DFT results

According to SevenNet-l3i5 (machine-learned potential), monoclinic Tl3TeBr (space group #12) (-1.5% biaxial strain in the (100) plane) has a cell volume per atom of 38.7 A^3/atom.
According to SCAN, hexagonal Mg3N2 (space group #194) has a cell volume per atom of 12.4 A^3/atom.
According to HSEsol, tetragonal V2Ga (space group #139) has a cell volume per atom of 13.3 A^3/atom.
According to PET-OMAD-S (machine-learned potential), Ca2AuSb (space group I4/mmm) has a cell volume per atom of 25.2 A^3/atom.
According to r2SCAN+D3(BJ)-ATM, AlInGaBAs4 (space group Pm) has a cell volume per atom of 21.4 A^3/atom.
According to DFT (r2SCAN), LaNi3Zn2 (space group P6/mmm) has a cell volume per atom of 15.2 A^3/atom.
At the optB88-vdW level, monoclinic Ta5Pt (space group #12) (-0.75% biaxial strain in the (100) plane) shows a cell volume per atom of 17.5 A^3/atom.
At the hybrid DFT (HSE06) level, cubic HgBe3Se4 (space group #215) shows a cell volume per atom of 19.9 A^3/atom.
According to hybrid DFT (HSE06), tetragonal In5P2As3 (space group #119) has a cell volume per atom of 27.3 A^3/atom.
According to DFT (LDA), rhombohedral CdInSbS (space group #160) has a cell volume per atom of 29.1 A^3/atom.
Experiment gives unstrained GaP (F-43m) a volume of 20.24 Å³/atom (diffraction). According to PET-OMat-S (machine-learned potential), wurtzite GaP (space group #186) (-1.5% biaxial strain in the (10-10) plane) has a cell volume per atom of 20.5 A^3/atom.
At the DFT (r2SCAN) level, orthorhombic Sr2IrCuN2 (space group #47) shows a cell volume per atom of 18.0 A^3/atom.
At the SevenNet-0+D3(BJ) (machine-learned potential) level, CdN2F2 (space group C2/m) shows a cell volume per atom of 16.6 A^3/atom.
According to DFT-PBEsol, tetragonal In2Ga2Sb3As (space group #99) has a cell volume per atom of 24.2 A^3/atom.
According to hybrid DFT (HSE06), monoclinic Nb4PdIn (space group #10) has a cell volume per atom of 17.7 A^3/atom.
At the AM05 level, rhombohedral LaSr4 (space group #166) shows a cell volume per atom of 46.2 A^3/atom.
According to MACE-MPA-0 (machine-learned potential), cubic Zr4CO3 (space group #221) has a cell volume per atom of 12.5 A^3/atom.
According to HSE06+D3(BJ), TiF (space group R-3m) (-1% biaxial strain in the (0001) plane) has a cell volume per atom of 12.3 A^3/atom.
At the r2SCAN+D3(BJ)-ATM level, tetragonal TiPd2 (space group #139) shows a cell volume per atom of 15.1 A^3/atom.
According to hybrid DFT (HSE06), orthorhombic CaAg2GeS4 (space group #23) (+1.5% uniaxial strain along [100]) has a cell volume per atom of 22.3 A^3/atom.
According to PET-OMat-S (machine-learned potential), CrSnO2 (space group P63/mmc) (+1.5% biaxial strain in the (11-20) plane) has a cell volume per atom of 14.2 A^3/atom.
At the PET-OMat-S (machine-learned potential) level, TbCuP2 (space group I-4m2) shows a cell volume per atom of 17.8 A^3/atom.
According to DFT (r2SCAN), rhombohedral Sb3Se2 (space group #166) (-1.2% biaxial strain in the (0001) plane) has a cell volume per atom of 28.2 A^3/atom.
According to DFT-PBEsol, rhombohedral LuGaAl2O6 (space group #160) has a cell volume per atom of 10.5 A^3/atom.
At the PET-OMat-S+D3(BJ) (machine-learned potential) level, Li2ZnScInSe4S (space group Cm) shows a cell volume per atom of 24.1 A^3/atom.
According to TPSS, tetragonal Mg2STe (space group #122) has a cell volume per atom of 28.1 A^3/atom.
At the hybrid DFT (HSE06) level, cubic ZrV4Mo (space group #216) shows a cell volume per atom of 15.0 A^3/atom.
According to r2SCAN+D3(BJ), trigonal HfZr2S2Se4 (space group #156) (+1.5% biaxial strain in the (0001) plane) has a cell volume per atom of 25.0 A^3/atom.
Experimentally, NbN (P63/mmc) has a volume of 10.55 Å³/atom (diffraction). At the DFT-PBEsol level, anti-NiAs-type NbN shows a cell volume per atom of 10.4 A^3/atom.
At the PET-OMAD-S (machine-learned potential) level, cubic MgZrRu4 (space group #216) shows a cell volume per atom of 15.7 A^3/atom.
At the rigid-ion Morse (force field) level, tetragonal Mg2ZnO3 (space group #139) (-0.8% uniaxial strain along [001]) shows a cell volume per atom of 9.3 A^3/atom.
According to optPBE-vdW, FePd2Cu (space group P4/mmm) (+1.5% uniaxial strain along [001]) has a cell volume per atom of 14.0 A^3/atom.